First-principles data

In experiments on unstrained BaTiO3 (Amm2), the volume is 12.85 Å³/atom (diffraction). At the r2SCAN level, BaTiO3 [Amm2] (+2.4% biaxial strain in the (100) plane) shows a volume per atom of 13.6 Å³/atom.
According to rSCAN, VTa₂NbO₈ [Cmmm, No. 65] has a calculated band gap Eg of 0.00 eV.
According to r2SCAN, AgInAsCl [P3m1, No. 156] (+2% (0001) biaxial strain) has a calculated smallest valence-to-conduction band gap at the same k-point of 0.660 eV.
At the PBEsol level, TiNbO₄ [I4̄m2, No. 119] (+0.8% uniaxial strain parallel to [110]) shows an average DOS within approximately ±0.2 eV of the Fermi level of 0.628 states/eV per atom, a spin polarization near EF of 49.71 %, a highest spin magnetic moment among all atomic sites of 0.342 Bohr magnetons, a strain-induced change in total energy of 0.315 meV per atom and a tension-positive uniaxial stress of 1.040 GPa.